Compound & Space group & Case & Method & Remark & Cell volume per atom [A^3/atom] & measured \\
\hline
Ba2TaMnO6 & Fm-3m, #225 & - & r2SCAN+rVV10 & not the ground state & 13 & - \\
Mn6GaSn2Si3 & Cmmm, #65 & pressure: 8 GPa & DFT (PBEsol) & - & 12 & - \\
Ni3Sn & I4/mmm, #139 & - & r2SCAN+rVV10 & - & 12 & Ni3Sn (Fm-3m): volume = 13.37 Å³/atom (diffraction) \\
Mg2ZnP2 & P3m1, #156 & - & r2SCAN meta-GGA & - & 18 & - \\
HfCuSi2 & P4/nmm & +1.2% biaxial strain in the (001) plane & r2SCAN meta-GGA & - & 15 & - \\
Nb2C & P-3m1, #164 & +1.6% (10-10) biaxial strain & LAK & - & 15 & - \\
BaPtZn2 & R-3m, #166 & - & MACE-MPA-0 (machine-learned potential) & - & 25 & - \\
In3NP2 & P63mc, #186 & - & r2SCAN meta-GGA & - & 22 & - \\
CaCd2Zn2Te5 & R3m, #160 & - & HSE06 hybrid DFT & - & 34 & - \\
RbMgAgTe2 & I-4m2, #119 & - & mBEEF & - & 33 & - \\
ZrNb2N3 & P4/nmm, #129 & - & PET-OMat-S (machine-learned potential) & - & 11 & - \\
TiAg2Al3 & Pm & - & r2SCAN+SOC & - & 16 & - \\
CaGa2SiN4 & I-42m, #121 & - & r2SCAN meta-GGA & - & 12 & - \\
Co2GaAl & P4/mmm, #123 & - & revTPSS & - & 11 & - \\
Hf2Al & I4/mmm, #139 & - & DFT-LDA & - & 19 & - \\
Hf2CuGa & Fm-3m, #225 & - & vdW-DF3-opt2 & - & 17 & - \\
SnPt2Se6 & C2/m & - & rVV10 & - & 24 & - \\
Sc5InN6 & Pmmm, #47 & - & HSE06 hybrid DFT & - & 12 & - \\
SrLaNS & R3m, #160 & - & r2SCANh & - & 22 & - \\
AlNbO4 & I41md & - & AM05 & - & 10 & - \\
CrAg8 & I4/mmm, #139 & - & SevenNet-l3i5 (machine-learned potential) & - & 18 & - \\
MgPb2S2Se & I4/mmm, #139 & - & DFT-LDA & - & 23 & - \\
Mg2Zn2S3Te & Amm2, #38 & pressure: 4 GPa & DFT (PBEsol) & - & 22 & - \\
FrAu3S2 & C2/m, #12 & - & r2SCAN meta-GGA & - & 31 & - \\